Calculated properties

crystal; symmetry; system; method; remark; result; measured
ordered In0.5Al0.5Sb; R3m, rhombohedral; -; MS2; -; calculated electronic band gap 0.85 eV; -
alpha-LiAlO2 (11-20); -; 8.4 Å slab; PBE0@PBE; -; calculated lowest direct band-gap energy E_dir 5.927 eV; -
Ru2PtNi (110); Pmmm, orthorhombic; 6.5 Å slab; optB86b-vdW; doubtful: it includes the strain energy of another functional's geometry; surface formation energy 2.36 J/m2; -
CeIr2P2 (100); P4/nmm, tetragonal; 6.2 Å slab; PBEsol; -; DOS within ~0.2 eV of EF 1.513 states/eV per atom; -
palladosilicide (Pd2Si); -; (10-10) slab, 17.0 Å slab; PBE; -; surface formation energy 1.41 J/m2; -
sellaite (MgF2); -; oxygen dopant on a fluorine site (O(F)), 1 out of 16; r2SCAN; -; "total spin magnetic moment of the cell 1 Bohr magnetons; largest atomic spin magnetic moment 0.804 Bohr magnetons"; -
ordered Sn0.5Ge0.5O2 (010); Cmmm, orthorhombic; 13.1 Å slab; HSE06@PBE; -; ionization potential 8.80 eV; -
ZnGeN2 (010); P21/c, monoclinic; 15.9 Å slab; LDA; -; calculated electronic band gap 1.63 eV; bulk ZnGeN2 (orthorhombic, Pna21): band gap = 3.3 eV (direct)
ordered GaP0.4As0.6; Imm2, orthorhombic; -; LDA; -; hole eff. mass (directional harmonic avg.) 0.119 m₀; -
IrGe; Pnma; -; WC; -; DOS within ~0.2 eV of EF 0.551 states/eV per atom; -
MgSc2N2F2; F-43m, cubic; -; r2SCAN; -; calculated electronic band gap 2.58 eV; -
RbCd4As3; R-3m, rhombohedral; -; PBEsol; -; "a-axis length 4.473 Å; unit-cell edge length c 36.70 Å"; a = 4.475, c = 36.946 Å (200 K, diffraction)
AlB2-type VB2; P6/mmm; (11-20) surface, 9.0 Å film; optB86b-vdW; doubtful: it includes the strain energy of another functional's geometry; surface formation energy 3.51 J/m2; -
AlB5N6; R3, rhombohedral; neutral boron monovacancy (V(B)) (site 1 of 3), 48-atom supercell; PBEsol; -; "average outward breathing displacement of the defect's nearest neighbours 0.138 Å; maximum change in position of a host atom 0.369 Å"; -
Sc3Hf2ZrFeTe2; Amm2, orthorhombic; -; PBEsol; doubtful: it includes the strain energy of another functional's geometry; formation energy from the elements -0.62 eV atom⁻¹; -
MgAlB4; Immm, orthorhombic; neutral boron monovacancy (V(B)), 24-atom supercell; PBEsol; -; DOS within ~0.4 eV of EF 0.158 states/eV per atom; -
Pt3TeSe5; P3m1; neutral Pt vacancy (site 2 of 3), 36-atom cell; LDA; -; DOS within ~0.4 eV of EF 0.366 states/eV per atom; -
ordered CdSe0.2Te0.8 (11-20); R3m, rhombohedral; 9.1 Å slab; PBEsol; -; conduction band minimum below the vacuum level 4.00 eV; -
Al4AsP3; P-43m; -; PBEsol; -; "Vickers hardness predicted by an empirical model 6.662 GPa; isotropic aggregate VP 7.224 km s⁻¹; polycrystalline transverse sound velocity 4.028 km s⁻¹; Debye temperature derived from elastic moduli 483.6 K"; -
MgB2TiO6; R-3; neutral B vacancy, 40-atom cell, from the pure elements; SCAN; doubtful: it includes the strain energy of another functional's geometry; E_form 10.64 eV; -
ordered GaTe0.25Se0.75; Cm, monoclinic; -; LDA; -; electron band mass 0.10 m₀; -
Ga3PAs2; P3m1, trigonal; germanium dopant on a phosphorus site (Ge(P)), +0.5% biaxial strain in the (0001) plane (cubic {111}), 1 in 4 substituted; PBE; -; substitution energy E_sub 1.32 eV; -
HfSnO4; I41/amd; (101) surface, 9.7 Å film; PBE0@PBE; -; calculated lowest direct band-gap energy E_dir 4.370 eV; -
RuNiAl6; P-6m2, hexagonal; neutral nickel-on-aluminum antisite (Ni(Al)) (next to 7 Al, 1 Ni and 3 Ru), 32-atom supercell; PBE; -; DOS within ~0.4 eV of EF 0.246 states/eV per atom; -
YSi2TaO8; I-4m2, tetragonal; neutral tantalum-on-silicon antisite (Ta(Si)) (site 2 of 2), 36-atom supercell, elemental reference states; RPBE; doubtful: it includes the strain energy of another functional's geometry; E_form 3.26 eV; -
LaRhSi3 (100); I4mm, tetragonal; 8.6 Å slab; PBEsol; -; calculated electronic band gap 0.00 eV; bulk LaRhSi3 (tI10 (BaNiSn3 type), I4mm): band gap = 0 eV (a metal, no gap)
W4Mo; C2/m; (100) surface, 6.4 Å film; r2SCAN+rVV10; -; DOS within ~0.2 eV of EF 0.893 states/eV per atom; -
Mn2Fe3 (001); Fmmm, orthorhombic; 9.9 Å slab; PBEsol; -; net magnetization 1.68 μB/atom; -
InGaAsSb; R3m; neutral Ga vacancy, 28-atom cell, from the pure elements; PET-MAD-S 1.6 (machine-learned potential); -; E_form 2.40 eV; -
rock-salt NbC (001); -; 6.7 Å slab; LDA; -; work function φ 3.89 eV; NbC (Fm-3m): work function = 4.02 eV (298 K)
ScZnAlO4 (11-20); R3m, rhombohedral; 4.8 Å slab; LDA; -; surface formation energy 1.60 J/m2; -
CuGaS2; P3m1; (11-20) surface, 3.7 Å film; PBEsol; -; conduction band minimum below the vacuum level 3.51 eV; -